DFT results

WC gives Rh3Si2 [P-3m1] (+2% biaxial strain in the (0001) plane) a density of electronic states g(E) within roughly 0.2 eV on either side of the Fermi level of 0.241 states/eV per atom. hybrid DFT (HSE06) predicts that a sheet of HfTe2I2 has a theoretical minimum vertical band gap of 1.877 eV. DFT (PBEsol) predicts that Na5Cl4Br [R-3m, rhombohedral] (remark: without LO-TO splitting) has a highest-frequency Γ mode without LO–TO splitting of 242 cm^-1. revPBE+D3 predicts that α-PbO2-type MgF2 has a B0 of 88 GPa. Experimentally, it has a bulk modulus of 69 GPa (α-PbO2 type). r2SCAN+D3(BJ) gives wurtzite CuCl a harmonic average of the effective mass of holes over crystal directions of 1.164 m_e. As measured, CuCl (F-43m) has a hole mass of 2 m_e (experimental value from a literature table). DFT (r2SCAN) gives AlSc3N4 [P-43m, cubic] (-0.75% uniaxial strain parallel to [110]) a mass density of 3.371 g cm⁻³, a mean NN distance of 1.999 angstrom, a smallest first-neighbour distance of scandium of 2.096 angstrom, a largest Sc–ligand distance in the first coordination shell of 2.103 angstrom and an average lateral strain of 0.253 %. optB88-vdW gives Al4Ba [I4/mmm, tetragonal] (at p = 6 GPa) a density of electronic states g(E) within roughly 0.2 eV on either side of the Fermi level of 0.250 states/eV per atom. DFT (r2SCAN) predicts that monoclinic MnSb2S4 ((001) biaxial strain, ε = +1.5%) has a maximum site-projected spin moment of 4.404 μ_B. DFT-LDA predicts that MnNa2GeS4 [I-42m, tetragonal] ((110) biaxial strain, ε = -2.4%) has a maximum site-projected spin moment of 4.522 μ_B. revPBE predicts that InYAg2Te4 [I-4, tetragonal] has a mean atomic volume of 37.3 A^3/atom. SevenNet-l3i5 (machine-learned potential) gives Rh2CaO4 [Fd-3m, cubic] (+1.5% uniaxial strain parallel to [111]) a mean atomic volume of 13.0 A^3/atom. When unstrained Rh2CaO4 (Pnma) is measured, the volume is 10.48 Å³/atom (diffraction). DFT-LDA gives In2Sc2YN5 [P1, triclinic] (remark: doubtful: it includes the strain energy of another functional's geometry) a formation enthalpy of -1.31 eV/atom. DFT (PBE) gives CoTb2Ge2 [C2/m, monoclinic] an a-axis lattice constant of 10.52 angstrom, a lattice constant b of 4.201 angstrom, a length of lattice vector c of 10.25 angstrom and a conventional-cell β of 117.6 °. In experiments on CoTb2Ge2 (C2/m), a = 10.528, b = 4.206, c = 10.189 Å (polycrystal, X-ray powder diffraction, on the paper's own axes). DFT (PBE) predicts that Ir3Te5Se [Cm, monoclinic] ((010) biaxial strain, ε = -0.8%) has a mean atomic volume of 23.6 A^3/atom. optB86b-vdW predicts that Nb2Se5 [I4/mmm, tetragonal] (at p = 6 GPa) has a density of electronic states g(E) within roughly 0.2 eV on either side of the Fermi level of 0.709 states/eV per atom. DFT (PBEsol) gives Ru3LaSi2 [P6/mmm, hexagonal] (-1.5% uniaxial strain parallel to [0001]) a density of electronic states g(E) within roughly 0.2 eV on either side of the Fermi level of 0.882 states/eV per atom. DFT (PBE) predicts that CaMgNCl [I-4m2] (remark: doubtful) has a harmonic average of the effective mass of holes over crystal directions of 3.727 m_e. DFT (PBE) gives Ba2HgZnO4 [P4/mmm] (remark: without LO-TO splitting) a highest-frequency Γ mode without LO–TO splitting of 586 cm^-1. DFT (PBE) predicts that Si [Pm-3m] has a mean atomic volume of 16.2 A^3/atom. Measurements on Si (Fd-3m) find a volume of 20.02 Å³/atom (298 K, diffraction). DFT (PBEsol) predicts that InGaAlP3 [Cm] (+1% uniaxial strain along [010]) has an a-axis lattice constant of 13.09 angstrom, a lattice constant b of 3.989 angstrom, a length of lattice vector c of 5.569 angstrom, a mass density of 3.841 g cm⁻³, a mean NN distance of 2.386 angstrom and a smallest first-neighbour distance of indium of 2.522 angstrom. LAK predicts that AuAg2Sb3 [Fmm2] (on the lattice of AuAg2In3) (remark: doubtful) has a density of electronic states g(E) within roughly 0.2 eV on either side of the Fermi level of 0.396 states/eV per atom. optB86b-vdW predicts that NbTiCN [Cm] has a density of electronic states g(E) within roughly 0.4 eV on either side of the Fermi level of 0.353 states/eV per atom. RPBE predicts that Na2Pd3Se4 [Fddd] has a theoretical bandgap of 0.60 eV. DFT (PBE) gives BaSrTi2O6 [Fm-3m] an effective mass of electrons of 0.60 m_e.